DFT results

When PdTa$_{2}$Se$_{6}$ (C2/m) is calculated with PBE+D3(BJ), the V/N is 21.3 Å^3/atom.
We ran DFT (PBEsol) on ZrHfSr$_{2}$O$_{6}$ (P4/mmm) and found that its maximum zone-centre vibrational frequency of the computational cell is 834.4 cm-1.
When MoTaSe$_{4}$ (P$\bar{6}$m2) is calculated with rev-vdW-DF2, the average DOS within approximately ±0.4 eV of the Fermi level is 0.371 states/eV per atom.
We ran r2SCAN meta-GGA on a neutral Co-on-Ti antisite in TiCoSb (R3m) (under -2% of biaxial strain in the (111) plane (on the ordered crystal's own axes), 24-atom cell) and found that its largest local magnetic moment (spin contribution) is 2.323 Bohr magnetons.
When the wurtzite InSb(11$\bar{2}$0) surface (film 4.7 angstroms in thickness) is calculated with DFT (PBE), the EA is 3.59 eV. Experiment gives InSb (phase not stated) an electron affinity of 4.59 eV (77 K).
We ran GFN1-xTB (tight binding) on ReMo$_{3}$S$_{8}$ (Imm2) (remark: doubtful: it relaxed to a cell whose proportions differ from the given one's by over 8%) and found that its average DOS within approximately ±0.4 eV of the Fermi level is 0.229 states/eV per atom.
We ran DFT (PBEsol) on the Zn$_{2}$SrSb$_{2}$(11$\bar{2}$0) surface (P$\bar{3}$m1) (film 6.8 angstroms in thickness) and found that its ionization energy is 3.86 eV.
When SnPb2S3 (I4/mmm) is calculated with DFT (PBE), the V/N is 26.4 Å^3/atom.
When Al$_{3}$InO$_{6}$ (R3) is calculated with DFT (PBE), the orientationally averaged effective hole mass (harmonic average) is 2.250 m₀.
We ran r2SCAN meta-GGA on a 2D sheet of InBi$_{2}$SbS$_{2}$Te$_{4}$ (remark: doubtful) and found that its EA is 4.37 eV.
When a neutral Al-on-Zr antisite (site 1 of 3) in Zr5Al2C3 (R-3m) (30-atom cell) is calculated with DFT (PBEsol), the average displacement of first-nearest-neighbor atoms away from the defect site is -0.026 Å and the maximum atomic displacement in the host lattice is 0.055 Å.
We ran DFT (PBEsol) on the neutral $\mathrm{V_{Sb}}$ defect (next to 3 Se and 3 Te) in a sheet of Sb$_{2}$SeTe$_{2}$ (35-atom cell, μ$_{i}$ = μ$_{i}$(pure element)) (remark: doubtful) and found that its formation enthalpy is 1.61 eV.
We ran WC on the $\mathrm{F_{O}}$ defect (site 3 of 4) in ZrHfO$_{4}$ (P2$_{1}$/m) (x_F = 12.5%) and found that its total spin moment per cell is 1 Bohr magnetons and its largest local magnetic moment (spin contribution) is 0.249 Bohr magnetons.
We ran HSE06 hybrid DFT on the (100) surface of Mg5S3Te2 (I-4m2) (4.3 Å film) and found that its ionization energy is 5.42 eV.
We ran vdW-DF-cx on GeBi$_{4}$Te$_{7}$ (P$\bar{3}$m1) and found that its calculated largest energy gap near the Fermi level is 0.460 eV and its calculated gap between the highest occupied and lowest unoccupied levels is 0.460 eV. Experiment gives it a band gap of 0.22 eV (0 K, intrinsic conductivity against temperature).
We ran rVV10 on the rock-salt InTe(001) surface (film 9.4 angstroms in thickness) and found that its E$_{vac}$ − E$_{F}$ is 4.77 eV.
We ran HSE06 hybrid DFT on the NaCl-type CsBr(001) surface (film 10.8 angstroms in thickness) and found that its ionization energy is 6.41 eV. As measured, CsBr (Pm-3m) has an ionisation energy of 7.29 eV (photoelectric threshold).
When a (110) surface slab of BiNa (t$_{film}$ ≈ 12 Å, surface ∥ parent {100}_cubic, outermost Na → Cd) is calculated with r2SCAN meta-GGA, the E$_{vac}$ − E$_{F}$ is 4.38 eV.
When the GeSiN$_{2}$O(100) surface (P2$_{1}$) (film 9.6 angstroms in thickness) is calculated with PBE+D3(BJ) (remark: doubtful: it includes the strain energy of another functional's geometry), the surface energy γ is 1.83 J/m².
When Sb2Te3 (Pnma) is calculated with PBE+D3(BJ), the calculated minimum direct band gap is 0.415 eV.
We ran DFT (PBEsol) on the $\mathrm{N_{O}}$ defect (site 3 of 3) in Sn$_{3}$GeO$_{8}$ (Immm) (sublattice concentration 1/16) (remark: doubtful) and found that its total spin moment per cell is 1 Bohr magnetons and its largest local magnetic moment (spin contribution) is 0.296 Bohr magnetons.
When Ta$_{2}$Zr (I4/mmm) is calculated with WC, the average DOS within approximately ±0.2 eV of the Fermi level is 1.272 states/eV per atom and the Fermi velocity averaged over the Fermi surface is 3.726 10⁵ m/s.
We ran MEAM (force field) on CoMn (P4/mmm) and found that its V/N is 11.4 Å^3/atom.
We ran PET-MAD-S 1.6 (machine-learned potential) on the (010) surface of Cd5S3Se2 (Cm) (4.3 Å film) and found that its surface energy γ is 0.35 J/m².